## ScVSi2 [Pmc21], +3% uniaxial strain along [001]
PBE results
volume: 15.6 Å³/atom

## cubic BaTiO3 [Pm-3m], biaxial ε_∥ = -3%, (001) plane
PBEsol results
volume: 12.1 Å³/atom
experiment: unstrained BaTiO3 (Pm-3m): volume = 12.87 Å³/atom (diffraction)

## CoPd3B2 [Fmm2]
MACE-MPA-0 (machine-learned potential) results
volume: 11.3 Å³/atom

## 2H-CuAlO2 [P63/mmc], under 15 GPa
SevenNet-0 (machine-learned potential) results
volume: 9.4 Å³/atom
experiment: CuAlO2 (P63/mmc) at ambient pressure: volume = 9.99 Å³/atom (diffraction)